Computed values

r²SCAN gives MnCr₂S₄ (manganese thiochromite) [P6₃mc, No. 186] a largest atomic moment of 4.12 μB, a magnetisation of 0.55 T and a lead of parallel spins over the best other order of -73 meV per magnetic atom. In experiments on MnCr2S4 (Fd-3m), the ordered moment is 4.7 μB (powder, for Mn, 4.2 K, neutron diffraction). In experiments on MnCr2S4 (spinel, Fd-3m), the saturation moment per atom is 0.171 μB (1.5 K, extrapolated to zero field, magnetization). r2SCAN+rVV10 predicts that TcCl4 [Cmce] has a largest atomic moment of 1.81 μB, a magnetisation of 0.00 T and a lead of parallel spins over the best other order of -58 meV per magnetic atom. r²SCAN predicts that GdTe₃ (gadolinium tritelluride) [Cmcm, No. 63] has a largest atomic moment of 7.07 μB, a magnetisation of 0.00 T and a size of the spin polarisation at Fermi level of 0.0 %. r²SCAN gives MnVReO₇ [R3, No. 146] a largest atomic moment of 3.90 μB, a magnetisation of 0.00 T and a lead of parallel spins over the best other order of -10 meV per magnetic atom. r²SCAN gives Rb₂CaMnF₆ [Fm3̄m, No. 225] a largest atomic moment of 4.24 μB, a magnetisation of 0.36 T and a lead of parallel spins over the best other order of 0.0 meV per magnetic atom. PBE gives Mn₅B₃ [I4/mcm, No. 140] a largest atomic moment of 1.44 μB, a magnetisation of 1.14 T, a size of the spin polarisation at Fermi level of 29 % and a lead of parallel spins over the best other order of 34 meV per magnetic atom. r²SCAN gives Eu₂RuN₂H₂ [I4/mmm, No. 139] a largest atomic moment of 6.30 μB, a magnetisation of 1.58 T and a size of the spin polarisation at Fermi level of 75 %. r2SCAN+U predicts that Mn₆WO₁₂ [R3̄, No. 148] has a largest atomic moment of 3.39 μB, a magnetisation of 1.35 T and a lead of parallel spins over the best other order of 9 meV per magnetic atom.